Simulation summary

When ordered In$_{0.4}$Ga$_{0.6}$P$_{0.2}$As$_{0.8}$ in No. 160 (at 6 GPa) is calculated with DFT-PBEsol, the volume is 22.5 Å³/atom.
We ran SevenNet-0 (machine-learned potential) on ordered GeS$_{0.5}$Se$_{1.5}$ in No. 5 ((100) plane strained biaxially by -1%) and found that its volume is 28.1 Å³/atom.
Experimentally, NbN (P63/mmc) has a volume of 10.55 Å³/atom (diffraction). We ran SevenNet-l3i5 (machine-learned potential) on delta′-NbN in No. 194 and found that its volume is 11.1 Å³/atom.
When In$_7$P$_4$As$_3$ in No. 8 ((001) plane strained biaxially by +2.4%) is calculated with PBEsol+D3(BJ), the volume is 27.0 Å³/atom.
We ran LAK on LiBiV$_4$O$_{12}$ in No. 2 (at 2.5 GPa) and found that its volume is 11.9 Å³/atom.
When LaCuAl$_3$ in No. 107 is calculated with DFT-PBE, the volume is 19.8 Å³/atom.
In the lab, ScCuO2 (R-3m) shows a volume of 12.75 Å³/atom (diffraction). When rhombohedral ScCuO$_2$ is calculated with MACE-MPA-0 (machine-learned potential), the volume is 13.1 Å³/atom.
We ran DFT-PBEsol on Zr3Ag3Hg2 in Pmm2 (at 8 GPa) and found that its volume is 18.2 Å³/atom.